ordered Rb₀.₅Na₀.₅Bi [#123]
functional: r2SCAN+rVV10
width of the transparency window above the lowest plasmon: 0.00 eV
bandwidth of hyperbolic dispersion: 2.12 eV
CIE 1976 a,b chroma: 1
L* colour parameter: 87
a*: 0.00
b* color value (+ yellow, − blue): -1

wurtzite LiF [P63mc], no spin
functional: r2SCAN+U
average volume per atom: 9.8 Å³ per atom
measured: LiF (Fm-3m): volume 8.17 Å³/atom (diffraction)

Sc₂Tc [#139]
functional: DFT-r2SCAN
calculated E_gap: 0.00 eV

Na2CO3 [C2]
functional: DFT-r2SCAN
density ρ: 2.61 g/cm3
cohesive energy per atom: 4.92 eV per atom
measured: Na2CO3 (C2/m): density 2.533 g/cm³ (given as specific gravity), cohesive energy 2809.5 kJ/mol (enthalpy of atomisation at 298 K)

Mo₃Sb₄Te₂S₆ [#187]
functional: DFT-PBEsol
formation enthalpy: -0.49 eV per atom

CsNb₆Se₈ [#147]
functional: r2SCAN+rVV10, from the Fermi surface
directionally averaged Drude plasma energy: 2.00 eV

Sr₃Pb₅TeBr₁₄ [#44]
functional: HSE06 with spin-orbit coupling
Rashba parameter at the conduction band minimum (HSE06): 0.54 eV Å
single-axis share of the spin texture at the conduction band minimum in HSE06: 85 %
HSE06-calculated overall uniaxial share of spin polarisation at the conduction band edge: 65 %
valley splitting Δ_v of the valence band edge at the HSE06 level: 0.000 meV
HSE06+SOC band gap indirectness (E_dir − E_g): 0.08 eV

KNaTe [#129]
functional: DFT-HSE06
calculated direct band gap: 2.87 eV

ThBe2Ge2 [I4/mmm]
functional: DFT-PBEsol
density ρ: 8.13 g/cm3
total DOS at the Fermi energy: 0.29 per eV per atom

calcium tungsten oxide [#13]
functional: DFT-r2SCAN
frequency of the highest optical mode at q = 0 neglecting LO–TO splitting: 911 cm-1
dominant Raman peak position (700–1400 cm⁻¹ window): 911 cm-1
Raman scattering efficiency of the strongest peak in the 700–1400 cm⁻¹ range: 372.7 10⁻⁹ per cm and steradian
total Raman scattering efficiency in the 700–1400 cm⁻¹ range (excluding LO modes): 469.8 10⁻⁹ per cm and steradian
fraction of the full spectrum's integrated Raman intensity due to the strongest line from 700 to 1400 cm⁻¹: 32 %
measured: CaWO4 (I41/a): highest zone-centre phonon 910 cm⁻¹ (spontaneous Raman)

Lu₃Ni₂Ir₄B₃ [#21]
functional: DFT-r2SCAN
magnetization M: 0.00 μB per atom

RbK2Au3P2 [R-3m]
functional: r2SCAN, without spin-orbit coupling
electron effective mass: 0.36 m_e

SrAuAs [#194]
functional: DFT-r2SCAN
remark: only rough, in a semimetal
second-largest principal plasma energy ħω_p as a fraction of the largest: 1

LiAu₂Al [#225]
functional: r2SCAN, from the Fermi surface
directionally averaged Drude plasma energy: 8.77 eV

NaAgAl₂Cl₈ [#82]
functional: r2SCAN+rVV10
formation enthalpy: -1.70 eV per atom

Tc7CuSi13 [Cc]
functional: DFT-r2SCAN
static dielectric constant ε_0: 65.4

ordered Ta₀.₅Nb₀.₅Cl₄ [#5]
functional: r2SCAN+rVV10
density ρ: 3.81 g/cm3
energy relative to competing phases: 23 meV atom⁻¹
cohesive energy per atom: 4.19 eV per atom

ordered ZrTe₂.₅S₀.₅ [#6]
functional: r2SCAN with spin-orbit coupling
average spin splitting at the Fermi level (r2SCAN): 73 meV

Li4MgSb2 [R-3m]
functional: DFT-r2SCAN
average volume per atom: 20.1 Å³ per atom

CoAlSb [#216]
functional: DFT-r2SCAN
phonon-limited resistivity at 300 K along the most conductive direction (r2SCAN): 10.13 uOhm cm
resistivity ratio of the least conductive to the most conductive direction at the r2SCAN level: 1
Ziman resistivity ρ_e-ph at T = 77 K (r²SCAN): 1.20 uOhm cm
r2SCAN relative temperature coefficient of the electron-phonon resistivity, d(ln ρ)/dT, at 300 K: 0.381 % per K
r2SCAN Drude scattering time τ at 300 K: 16.1 fs
Drude plasma frequency calculated with r2SCAN: 5.48 eV

SrCuTeF [#129]
functional: DFT-HSE06
calculated direct band gap: 2.54 eV

Sc2HfSe4 [Cmmm]
functional: DFT-PBEsol
average volume per atom: 21.5 Å³ per atom

YMg₂Ru₂ [#139]
functional: DFT-PBEsol
density ρ: 6.51 g/cm3
total DOS at the Fermi energy: 0.90 per eV per atom

SrTi₂SnO₆ [#160]
functional: r2SCAN with independent particles and HSE06's gap
IPA optical dielectric constant: 5.66
polarization anisotropy of the absorption onset: 0.15 eV
maximum theoretical power conversion efficiency (PCE) of a solar absorber layer 500 nm thick: 5.7 %
abs. coeff. (589 nm): 0.00 per μm

Pt₂H [#115]
functional: r2SCAN+rVV10
magnetization M: 0.00 μB per atom

trinickel phosphide [#62]
functional: DFT-PBEsol
min. plasma freq. over all directions: 2.43 eV
plasma frequency maximized over polarization directions: 4.17 eV
rms group velocity of electrons at the Fermi energy: 2.65 10⁵ m/s
ρλ: 13.8 10⁻¹⁶ Ω m²
ρ × λ (best axis): 8.2 10⁻¹⁶ Ω m²
ρλ figure of merit along the least favorable axis: 23.9 10⁻¹⁶ Ω m²

Ba2BiSbBr2 [P-4m2]
functional: r2SCAN+rVV10
average volume per atom: 34.2 Å³ per atom

Ba₃In₂WO₉ [#164]
functional: a calculation of effective masses (r2SCAN on HSE06's structure, without spin-orbit coupling)
⟨m_h*⟩ (r²SCAN): 2.96 m_e
electron density-of-states effective mass: 9.36 m_e
electron effective mass in the lightest direction: 1.55 m_e
vertical energy gap from the conduction band edge to the next band up: 0.45 eV
hole density-of-states effective mass: 6.70 m_e
smallest principal effective mass of holes: 2.00 m_e

NbNBr₂ [#11]
functional: DFT-HSE06
calculated E_gap: 2.27 eV

PbMg(CO₃)₂ [#148]
functional: DFT-HSE06
calculated E_gap: 5.78 eV

LiBaH3 [Pm-3m]
functional: G₀W₀@r2SCAN (with r2SCAN's spin-orbit coupling added)
calculated direct bandgap E_g,dir (G0W0 with SOC): 4.64 eV
calculated offset of the smallest direct gap above the band gap in G0W0 with SOC: 0.36 eV

Pd₂Sb₂S₅ [#164]
functional: DFT-r2SCAN
formation enthalpy: -0.21 eV per atom